Calculated properties

Rb2AuBi (Cmcm, No. 63), (110) surface plane
functional: DFT (r2SCAN)
specific surface energy: 0.28 J/m2

Ti4ON4 (Cmcm, No. 63)
functional: DFT (r2SCAN)
volume per atom: 9.7 Å³/atom

ZrTaN3 (Ibca, No. 73)
functional: DFT (r2SCAN)
heat of formation: -1.54 eV per atom

Mg2Rh5ZnB2 (P4/mbm, No. 127), (100) surface plane
functional: DFT (r2SCAN)
workfunction: 4.05 eV

Mg4HgO5 (P21/m)
functional: r2SCAN+rVV10
volume per atom: 10.8 Å³/atom

YNiCoO4 (P-1, No. 2)
functional: r2SCAN+U
heat of formation: -2.17 eV per atom

Ga (gallium) (I4/mmm, No. 139)
functional: the learned potential PET-MAD, at its own relaxed structure and not DFT's
equilibrium volume predicted by a machine-learned interatomic potential: 22.30 Å³/atom
formation energy ΔE_f with structures relaxed and evaluated by a machine-learned interatomic potential: 0.088 eV per atom
formation energy with respect to competing phases, with relaxations and energies from the same ML interatomic potential: 88 meV atom⁻¹
observed: Ga (Cmcm): volume = 18.63 Å³/atom (220 K, diffraction)

La2FeCrO6 (P21/c)
functional: r2SCAN+U
bulk modulus B_0: 180 GPa

Ca3YAlSb4 (Pnma, No. 62), spin-restricted
functional: DFT (r2SCAN)
ρ_calc: 4.40 g/cm^3
crystal binding energy relative to isolated atoms: 3.74 eV per atom

Zr3O2 (Amm2, No. 38)
functional: DFT (r2SCAN)
heat of formation: -2.32 eV per atom

Ac2O2Se (I4/mmm, No. 139)
functional: r2SCAN+rVV10
bulk modulus B_0: 70 GPa

FeAg (P4/mmm, No. 123), (113) surface plane
functional: DFT (r2SCAN)
specific surface energy: 1.41 J/m2

MoAu5P4 (P-1, No. 2)
functional: PET-MAD, harmonic, on a structure that the potential relaxed and DFT didn't
minimum optical mode frequency at Γ from a machine-learning force field (MLFF, imaginary modes negative): 12 cm-1
ω_max(Γ) (MLIP, no LO-TO splitting): 522 cm-1
lowest vibrational wavenumber among modes that double the unit cell (machine-learned force field, negative when imaginary): 5 cm-1
MLIP minimum phonon frequency ω_min (negative if imaginary, otherwise 0): 0 cm-1
MLIP maximum phonon frequency: 522 cm-1
⟨ω_ph⟩ (ML potential): 192 cm-1

Ca2ScOsO6 (P21/c, No. 14)
functional: DFT (r2SCAN)
ρ_calc: 5.73 g/cm^3
energy relative to competing phases: -36 meV atom⁻¹
crystal binding energy relative to isolated atoms: 6.12 eV per atom

Mo2FeB2 (molybdenum iron boride) (P-6m2, No. 187)
functional: DFT (r2SCAN)
highest magnetic moment on any atom: 3.04 Bohr magnetons
saturation magnetic polarisation J_s: 0.00 T
magnitude of the spin polarization at the Fermi level: 0.00 %
magnetic energy difference ΔE = E_other − E_FM (lowest-energy other order): -120 meV per magnetic atom

ScRhB (P2/m, No. 10)
functional: DFT (r2SCAN)
volume per atom: 13.0 Å³/atom

Be4P2S (I-4m2, No. 119)
functional: DFT (r2SCAN)
bulk modulus B_0: 97 GPa

CsInO2 (I-42d, No. 122)
functional: r2SCAN+rVV10
heat of formation: -1.73 eV per atom

MnMoBO4 (Pnma, No. 62)
functional: r2SCAN+U
E(lowest collinear) − E(spin spiral): 0.2 meV per magnetic atom

ordered HgSn0.5Si0.5As2 (I-4, No. 82)
functional: r2SCAN+rVV10
heat of formation: -0.04 eV per atom

Cu3Mg4Fe3Sb2O15 (P-62m, No. 189)
functional: r2SCAN+U
E(lowest collinear) − E(spin spiral): 0.0 meV per magnetic atom
magnitude of the spin-spiral wave vector q: 0 ° per nm
canting angle from collinear alignment of the spin spiral's closest spins that rotate relative to each other: 0.00 deg

Mn3CH (C2, No. 5)
functional: DFT (r2SCAN)
G-modulus: 82 GPa
tensile modulus: 202 GPa

AgSnTe2 (R-3m)
functional: r2SCAN+rVV10
net spin moment: 0.00 μ_B/atom

CuOsO3 (R-3c, No. 167), (01-15) surface plane
functional: DFT (r2SCAN)
specific surface energy: 1.06 J/m2

ZrTi2Nb2N5 (P-6m2, No. 187)
functional: DFT (r2SCAN)
remark: the magnetic order is undecided
highest magnetic moment on any atom: 0.24 Bohr magnetons
saturation magnetic polarisation J_s: 0.08 T
magnitude of the spin polarization at the Fermi level: 52 %
magnetic energy difference ΔE = E_other − E_FM (lowest-energy other order): 0.0 meV per magnetic atom

Ba4Zn3Fe2Si3O16 (P21, No. 4)
functional: DFT (r2SCAN)
volume per atom: 15.0 Å³/atom

SrV2O4Se2 (C2/m, No. 12)
functional: DFT (r2SCAN)
calculated minimum vertical gap between the valence and conduction bands: 0.52 eV

TlPd2TiO5 (P21/c, No. 14)
functional: DFT (r2SCAN)
net spin moment: 0.00 μ_B/atom

PmUSn3 (Pmma, No. 51)
functional: DFT (r2SCAN)
remark: 4f moments left out
highest magnetic moment on any atom: 2.56 Bohr magnetons
saturation magnetic polarisation J_s: 0.00 T
magnitude of the spin polarization at the Fermi level: 0.00 %

CrHf31N16 (Pm, No. 6)
functional: DFT (r2SCAN)
volume per atom: 15.2 Å³/atom

Sr3Al5P (Amm2, No. 38)
functional: DFT (r2SCAN)
volume per atom: 25.8 Å³/atom

Hf2NbO6 (P21/c, No. 14)
functional: DFT (r2SCAN)
ρ_calc: 8.19 g/cm^3
energy relative to competing phases: 33 meV atom⁻¹
crystal binding energy relative to isolated atoms: 7.46 eV per atom